Computed values

PET-OMAD-S (machine-learned potential) gives ScGeSbTe4 in I-4m2 (remark: without LO-TO splitting) a highest optical phonon frequency at Γ of 188 1/cm.
GFN1-xTB (tight binding) predicts that HfSi5N8 in I-4 (-0.8% uniaxial strain along [001]) has a computed min. direct gap of 2.105 eV.
MEAM (force field) predicts that hexagonal FeCo in #187 (+1% uniaxial strain along [0001]) has a ΔE vs. the undeformed cell of 1.048 meV atom⁻¹ and a σ_uniaxial (tensile > 0) of 2.935 GPa.
optB88-vdW predicts that cuprite Cu2O (+2.4% biaxial strain in the (111) plane) has a ΔE vs. the undeformed cell of 0.473 meV atom⁻¹ and an average in-plane normal stress (+ tensile, − compressive) of 0.023 GPa.
PET-OMat-S (machine-learned potential) predicts that tetragonal NiRu2Fe2 in #107 has a minimum optical phonon frequency ω_min at the Γ point (imaginary modes negative) of 104.2 1/cm.
PBE predicts that FeSi in P6/mmm has a DOS near EF (about ±0.2 eV) of 0.715 states/eV per atom, a DOS spin polarization near EF of -62.07 % and a maximum site-projected spin moment of 1.206 μB.
LDA predicts that trigonal WNbSe2Te2 in #156 has a DOS near EF (about ±0.2 eV) of 0.584 states/eV per atom.
As measured, CoCl2 (R-3m) has a volume of 21.09 Å³/atom (diffraction). rev-vdW-DF2 gives CdCl2-type CoCl2 in R-3m an atomic volume of 20 Å^3/atom.
PBE+U gives orthorhombic EuGe4Si2 in #63 a maximum site-projected spin moment of 6.750 μB.
PBE+D3(BJ) predicts that monoclinic PtSnSe4 in #10 (on the lattice of SnPtS4) has a nearest-neighbor distance averaged over all atoms of 2.519 angstrom and a ⟨d⟩ from the Se site to its 3 NNs of 2.572 angstrom.
PET-MAD-S 1.6 (machine-learned potential) predicts that rhombohedral ZnGaInO4 in #160 has an atomic volume of 12 Å^3/atom.
PBE+D3(BJ) predicts that hexagonal GaInSe2 in #187 (+0.8% biaxial strain in the (0001) plane) has an atomic volume of 27 Å^3/atom.